First-principles data

Ca2PtO4 [No. 65]
functional: DFT-r2SCAN
volume: 15 Å3/atom

NaAgC2 [No. 123]
functional: DFT-PBEsol
formation energy per atom: 0.5 eV per atom

Ba2AlVO6 [Fm-3m]
functional: DFT-r2SCAN
remark: without LO-TO splitting
top zone-centre optical mode: 713 cm^-1

CaNb2O6 [No. 12]
functional: DFT (LDA)
computed band-gap energy: 3.7 eV

CdPbSeTe [No. 156], at a pressure of 1.5 GPa
functional: rVV10
remark: without LO-TO splitting
top zone-centre optical mode: 164 cm^-1

ScInAl2N4 [No. 12]
functional: DFT-r2SCAN
formation energy per atom: -1.1 eV per atom

Ag5Cu [No. 47]
functional: DFT-r2SCAN
electronic density of states near the Fermi level (within about 0.2 eV): 0.258 states/eV per atom

Be3HgTe4 [No. 215], biaxial ε∥ = +1.5%, (110) plane
functional: DFT (LDA)
ΔE vs. the undeformed cell: 3.871 meV per atom
average in-plane stress (tensile positive): 1.687 GPa

BaAu [P63/mmc]
functional: HSE03
remark: without LO-TO splitting
top zone-centre optical mode: 131 cm^-1

KBiSn2O6 [No. 99]
functional: DFT-PBEsol
remark: without LO-TO splitting
top zone-centre optical mode: 737 cm^-1

Sc4S [R-3m], at 0.5 GPa
functional: DFT-HSE06
electronic density of states near the Fermi level (within about 0.2 eV): 0.957 states/eV per atom

Ag2PdSn [No. 123]
functional: DFT-PBEsol
volume: 17 Å3/atom

MoSi2-type Ti2Pd [I4/mmm]
functional: PET-OMat-S (machine-learned potential)
formation energy per atom: -0.5 eV per atom

Co2NiCu3Sn6 [No. 148], at a pressure of 8 GPa
functional: DFT-r2SCAN
lowest zone-center optical phonon frequency (negative if imaginary): 82.82 cm^-1

Ba6SrCa2Zn3 [No. 35], biaxial ε∥ = -1.5%, (001) plane
functional: DFT-PBEsol
volume: 40 Å3/atom

Sc2TeS [No. 160]
functional: PET-OMat-S (machine-learned potential)
G_Hill: 48.11 GPa
VRH Young's modulus: 120.3 GPa
single-crystal elastic constant C11: 130.6 GPa
single-crystal elastic constant C12: 41.82 GPa
single-crystal elastic constant C13: 57.74 GPa
single-crystal elastic constant C33: 153.1 GPa

Ag2CdSiSe3Te [Cm], +1.5% biaxial strain in the (100) plane
functional: DFT-r2SCAN
remark: without LO-TO splitting
top zone-centre optical mode: 390 cm^-1

CaAuAs [No. 187], uniaxial strain ε = +3% along [1-100]
functional: r2SCAN+D3(BJ)-ATM+SOC
computed band-gap energy: 0.0 eV

SnSi7 [No. 115]
functional: DFT-PBEsol
computed Eg (direct): 0.246 eV

Na2SrI4 [No. 12]
functional: DD-r2SCANH
computed band-gap energy: 6.1 eV

2H-MoTe2, biaxial ε∥ = -1%, (0001) plane
functional: DD-r2SCANH
computed Eg (direct): 1.432 eV
experimental value: unstrained MoTe2 (P63/mmc): smallest direct gap 1.06 eV (spectroscopic ellipsometry)

MgBr2 [No. 166], at the lattice parameters of MgCl2
functional: r2SCAN+D3(BJ)
mean nearest-neighbour distance: 2.574 Å
average of the 3 shortest interatomic distances from the Br site: 2.574 Å

HfTiN2O [No. 107]
functional: DFT-PBEsol
formation energy per atom: -2.1 eV per atom

BaSrMgTeO6 [No. 8]
functional: SevenNet-0 (machine-learned potential)
volume: 13 Å3/atom

LaCeNi2O6 [No. 155]
functional: DFT-PBEsol
remark: doubtful: the cell and its end members may not have kept one structure
alloy formation enthalpy from the R-3c parent compounds LaNiO3 and CeNiO3: -9.047 meV per atom

Fr2Na3Br5 [No. 12]
functional: DFT-r2SCAN
direction-averaged optical dielectric constant: 2.652
isotropically averaged refractive index n(λ → ∞): 1.628

TiMnIrSn [No. 216]
functional: DFT-HSE06
formation energy per atom: -0.3 eV per atom

NbP4 [No. 15]
functional: DFT-PBEsol
Debye temperature derived from elastic moduli: 487.1 K

NiCoGa2 [No. 123]
functional: PET-OMat-S (machine-learned potential)
volume: 12 Å3/atom

Ag2BiGaS4 [No. 82]
functional: DFT-HSE06
computed Eg (direct): 2.477 eV
directional harmonic mean hole mass ⟨1/mh*⟩⁻¹: 0.755 m_e

Be2Mg2STe3 [P-4m2]
functional: DFT (LDA)
volume: 24 Å3/atom

beta-Nb2N [P-31m]
functional: DFT-r2SCAN
volume: 13 Å3/atom